Calculated properties

Crystal; Symmetry; Case; experimental value; Method; Remark; Result
CrRh5; P4/mmm; -1.2% uniaxial strain parallel to [100]; -; r2SCAN meta-GGA; -; "cell length c 11.33 Å; calculated density 11.79 g/cm3; ⟨dNN⟩ 2.600 Å; minimum distance from Cr to its nearest neighbors 2.564 Å; distance from chromium to the furthest atom in its first coordination sphere 2.671 Å; mean lateral strain ε_lat 0.292 %"
epsilon-InSe; P-6m2; +3.6% uniaxial strain parallel to [11-20]; "unstrained InSe (P-6m2): a = 4.005, c = 16.64 Å (X-ray diffraction); unstrained InSe (phase not stated): density = 5.55 g/cm³"; HSE06+D3; -; "cell length c 16.95 Å; calculated density 5.270 g/cm3; ⟨dNN⟩ 2.638 Å; minimum distance from In to its nearest neighbors 2.638 Å; distance from indium to the furthest atom in its first coordination sphere 2.792 Å; mean lateral strain ε_lat -1.018 %"
NpBr4; I41/amd; +2.25% biaxial strain in the (100) plane; -; DFT (PBEsol); -; "cell length c 8.092 Å; calculated density 5.974 g/cm3; ⟨dNN⟩ 2.780 Å; minimum distance from Np to its nearest neighbors 2.761 Å; distance from neptunium to the furthest atom in its first coordination sphere 3.046 Å; lattice strain perpendicular to the (100) planes -0.521 %"
scheelite-type SrZnF4; -; (100)-plane biaxial strain: +1%; unstrained SrZnF4 (scheelite, I41/a): a = 5.44, c = 11.645 Å; r2SCAN meta-GGA; -; "cell length c 11.74 Å; calculated density 4.369 g/cm3; ⟨dNN⟩ 2.019 Å; minimum distance from Sr to its nearest neighbors 2.477 Å; distance from strontium to the furthest atom in its first coordination sphere 2.526 Å; lattice strain perpendicular to the (100) planes -1.210 %"
Hf2InN; R-3m; -1% uniaxial strain parallel to [11-20]; -; r2SCAN meta-GGA; -; "cell length c 22.37 Å; calculated density 12.16 g/cm3; ⟨dNN⟩ 2.445 Å; minimum distance from N to its nearest neighbors 2.231 Å; distance from nitrogen to the furthest atom in its first coordination sphere 2.244 Å; mean lateral strain ε_lat 0.244 %"
Nb5W4Co; P4/mmm; (100)-plane biaxial strain: -1.5%; -; r2SCAN meta-GGA; "not the ground state; doubtful"; "cell length c 15.62 Å; calculated density 13.00 g/cm3; ⟨dNN⟩ 2.745 Å; minimum distance from W to its nearest neighbors 2.750 Å; distance from tungsten to the furthest atom in its first coordination sphere 3.257 Å; lattice strain perpendicular to the (100) planes 1.476 %"
In2Ga3Al2P7; R3m; -0.75% uniaxial strain parallel to [1-100]; -; r2SCAN meta-GGA; -; "cell length c 67.99 Å; calculated density 3.873 g/cm3; ⟨dNN⟩ 2.381 Å; minimum distance from Ga to its nearest neighbors 2.349 Å; distance from gallium to the furthest atom in its first coordination sphere 2.400 Å; mean lateral strain ε_lat 0.181 %"
MgPdAu6; I4/mmm; (001)-plane biaxial strain: -2.4%; -; r2SCAN meta-GGA; -; "cell length c 17.35 Å; calculated density 16.13 g/cm3; lattice strain perpendicular to the (001) planes 3.932 %"
Mn4GaGe3; R3; +1.2% biaxial strain in the (10-10) plane; -; DFT (PBEsol); -; "cell length c 8.315 Å; calculated density 8.124 g/cm3; ⟨dNN⟩ 2.391 Å; minimum distance from Ge to its nearest neighbors 2.360 Å; distance from germanium to the furthest atom in its first coordination sphere 2.960 Å; lattice strain perpendicular to the (10-10) planes -0.966 %"
NpNi2Ge2; P4/mmm; +0.5% uniaxial strain parallel to [001]; -; DFT (PBEsol); doubtful; "cell length c 9.857 Å; calculated density 10.73 g/cm3; minimum distance from Ni to its nearest neighbors 2.330 Å"
Cs2PdHgBr6; I4/mmm; -2% uniaxial strain parallel to [100]; -; HSE06 hybrid DFT; -; "cell length c 11.46 Å; calculated density 4.798 g/cm3; ⟨dNN⟩ 2.752 Å; minimum distance from Br to its nearest neighbors 2.450 Å; distance from bromine to the furthest atom in its first coordination sphere 2.460 Å; mean lateral strain ε_lat 0.653 %"
Ba2Zn7Cd; P-4m2; -; -; r2SCAN meta-GGA; doubtful; cell length c 11.07 Å
K6AsBi; P-6m2; +1% biaxial strain in the (10-10) plane; -; HSE06 hybrid DFT; -; "cell length c 10.75 Å; calculated density 2.549 g/cm3; ⟨dNN⟩ 3.468 Å; minimum distance from Bi to its nearest neighbors 3.464 Å; distance from bismuth to the furthest atom in its first coordination sphere 3.994 Å; lattice strain perpendicular to the (10-10) planes -0.669 %"
Co3Ga; I4/mmm; -; -; DFT (PBEsol); doubtful; cell length c 6.802 Å
C7H6ClNO4S; P-1; -1% uniaxial strain parallel to [001]; C7H6ClNO4S (P-1): a = 6.975, b = 8.231, c = 8.789 Å (298 K, on the paper's own axes); rVV10; -; "cell length c 8.547 Å; ⟨dNN⟩ 1.248 Å; minimum distance from H to its nearest neighbors 1.088 Å; distance from hydrogen to the furthest atom in its first coordination sphere 1.099 Å"
RuBi4Br2; I4/m; (110)-plane biaxial strain: +2%; -; r²SCAN+D3(BJ); -; "cell length c 6.919 Å; ⟨dNN⟩ 2.872 Å; minimum distance from Ru to its nearest neighbors 2.768 Å; distance from ruthenium to the furthest atom in its first coordination sphere 2.933 Å"
MnCo4Al5; P4/mmm; +1.5% uniaxial strain parallel to [100]; -; DFT (PBEsol); -; "cell length c 14.38 Å; calculated density 6.115 g/cm3; ⟨dNN⟩ 2.457 Å; minimum distance from Al to its nearest neighbors 2.447 Å; distance from aluminum to the furthest atom in its first coordination sphere 3.130 Å; mean lateral strain ε_lat -0.453 %"
Sr4Zn; I4/mmm; +1.2% biaxial strain in the (100) plane; -; r2SCAN meta-GGA; -; "cell length c 27.63 Å; calculated density 3.027 g/cm3; ⟨dNN⟩ 3.666 Å; minimum distance from Zn to its nearest neighbors 3.420 Å; distance from zinc to the furthest atom in its first coordination sphere 3.420 Å; lattice strain perpendicular to the (100) planes -0.237 %"
GeI3; R-3; -1.5% biaxial strain in the (10-10) plane; -; HSE06+D3; -; "cell length c 23.10 Å; calculated density 4.123 g/cm3; ⟨dNN⟩ 2.499 Å; minimum distance from I to its nearest neighbors 2.510 Å; distance from iodine to the furthest atom in its first coordination sphere 2.513 Å; lattice strain perpendicular to the (10-10) planes 0.851 %"
WAl5; R32; (10-10)-plane biaxial strain: -1%; unstrained WAl5 (P63): density = 5.742 g/cm³ (X-ray); r2SCAN meta-GGA; -; "cell length c 12.99 Å; calculated density 5.914 g/cm3; ⟨dNN⟩ 2.692 Å; minimum distance from W to its nearest neighbors 2.694 Å; distance from tungsten to the furthest atom in its first coordination sphere 2.846 Å; lattice strain perpendicular to the (10-10) planes 0.668 %"
CsRbPtH4; I-4m2; +2% uniaxial strain parallel to [100]; -; HSE06 hybrid DFT; -; "cell length c 8.411 Å; calculated density 4.242 g/cm3; ⟨dNN⟩ 2.059 Å; minimum distance from Cs to its nearest neighbors 3.090 Å; distance from cesium to the furthest atom in its first coordination sphere 3.103 Å; mean lateral strain ε_lat -0.639 %"
scheelite-type YVO4; I41/a; -1.2% biaxial strain in the (100) plane; "unstrained YVO4 (I41/a): a = 5.032, c = 11.233 Å (powder, synchrotron X-ray diffraction); unstrained YVO4 (I41/amd): density = 4.22 g/cm³ (298 K)"; HSE06 hybrid DFT; -; "cell length c 11.07 Å; calculated density 4.861 g/cm3; ⟨dNN⟩ 1.816 Å; minimum distance from Y to its nearest neighbors 2.347 Å; distance from yttrium to the furthest atom in its first coordination sphere 2.368 Å; lattice strain perpendicular to the (100) planes 1.141 %"
GaS; R-3m; +1.2% uniaxial strain along [11-20]; "unstrained GaS (3-layer polytype, R-3m): a = 3.605, c = 23.45 Å (powder X-ray diffraction); unstrained GaS (hexagonal (lamellar), P63/mmc): density = 3.86 g/cm³"; HSE06+D3; -; "cell length c 23.46 Å; calculated density 3.843 g/cm3; ⟨dNN⟩ 2.325 Å; minimum distance from S to its nearest neighbors 2.325 Å; distance from sulfur to the furthest atom in its first coordination sphere 2.336 Å; mean lateral strain ε_lat -0.833 %"
CdCrF6; R-3; -; a = 5.14, c = 14.075 Å (diffraction); r2SCAN meta-GGA; -; "cell length c 14.08 Å; calculated density 4.341 g/cm3; ⟨dNN⟩ 1.876 Å"